Q: What does hybrid DFT (HSE06) give for Ti<sub>3</sub>N<sub>3</sub>Br<sub>2</sub>Cl (space group Pmm2, orthorhombic)?
A: The theoretical minimum direct energy gap is 1.34 eV.

Task: estimate the hybrid DFT (HSE06) result for Lu2I2BrCl3 (space group C2).
Answer: theoretical minimum direct energy gap 4.52 eV

Task: estimate the hybrid DFT (HSE06) result for AgGaS2 (space group Pmc21).
Answer: theoretical minimum direct energy gap 1.94 eV and crystallographic density D<sub>x</sub> 4.61 g/cc
When AgGaS2 (chalcopyrite, I-42d) is measured, the band gap is 2.73 eV (300 K) and the density is 4.72 g/cm³ (X-ray).

Task: estimate the DFT (PBEsol) result for ScBe<sub>5</sub>C<sub>3</sub>F (space group R3m, rhombohedral).
Answer: theoretical minimum direct energy gap 1.83 eV

Task: estimate the hybrid DFT (HSE06) result for AgGaI<sub>4</sub> (space group P2<sub>1</sub>/c, monoclinic).
Answer: theoretical minimum direct energy gap 3.07 eV

Task: estimate the hybrid DFT (HSE06) result for CH<sub>3</sub>NH<sub>3</sub>SnI<sub>3</sub> (space group R3m, rhombohedral).
Answer: theoretical minimum direct energy gap 1.13 eV

Q: What does hybrid DFT (HSE06) give for NaCu3HfSe4 (space group P-43m)?
A: The theoretical minimum direct energy gap is 2.79 eV, the crystallographic density D<sub>x</sub> is 5.39 g/cc and the signed distance to the hull of all other phases (positive above) is 29 meV/atom.

Q: What does hybrid DFT (HSE06) give for Ba<sub>3</sub>Lu<sub>4</sub>O<sub>9</sub> (space group R32, rhombohedral)?
A: The theoretical minimum direct energy gap is 4.77 eV, the crystallographic density D<sub>x</sub> is 8.02 g/cc and the signed distance to the hull of all other phases (positive above) is 10 meV/atom.
As measured, Ba3Lu4O9 (R3) has a band gap of 5.64 eV (powder, diffuse reflectance).

Q: What does DFT (r2SCAN) give for Li<sub>2</sub>NCl<sub>2</sub> (space group I4/mmm, tetragonal)?
A: The theoretical minimum direct energy gap is 4.40 eV.

Task: estimate the hybrid DFT (HSE06) result for Rb<sub>3</sub>AlF<sub>6</sub> (space group Fm-3m, cubic).
Answer: theoretical minimum direct energy gap 8.49 eV

Q: What does hybrid DFT (HSE06) give for AlSiCN (space group Pmc2<sub>1</sub>, orthorhombic)?
A: The theoretical minimum direct energy gap is 4.36 eV.

Q: What does hybrid DFT (HSE06) give for Na<sub>3</sub>Al<sub>3</sub>Sb<sub>4</sub> (space group I-43d, cubic)?
A: The theoretical minimum direct energy gap is 1.17 eV.

Task: estimate the r2SCAN+U result for Tl4Ti3F13 (space group C2).
Answer: theoretical minimum direct energy gap 1.76 eV

Q: What does hybrid DFT (HSE06) give for CsI (space group P6<sub>3</sub>/mmc, hexagonal)?
A: The theoretical minimum direct energy gap is 4.82 eV and the crystallographic density D<sub>x</sub> is 3.61 g/cc.
Experiment gives CsI (CsCl type, Pm-3m) a density of 4.51 g/cm³. Experiment gives CsI (Pm-3m) a band gap of 6.2 eV.

Task: estimate the hybrid DFT (HSE06) result for Ge4TeSe3 (space group Pm).
Answer: theoretical minimum direct energy gap 0.35 eV

Task: estimate the hybrid DFT (HSE06) result for KNaSO<sub>4</sub> (space group P31c, trigonal).
Answer: theoretical minimum direct energy gap 6.52 eV